Simulation summary

YN (space group P63/mmc), +4.5% shear strain between [1-100] and [11-20]; DFT-r2SCAN; calculated smallest valence-to-conduction band gap at the same k-point 1.391 eV [lab value: unstrained YN (Fm-3m): smallest direct gap 1.45 eV (powder, optical absorption edge)]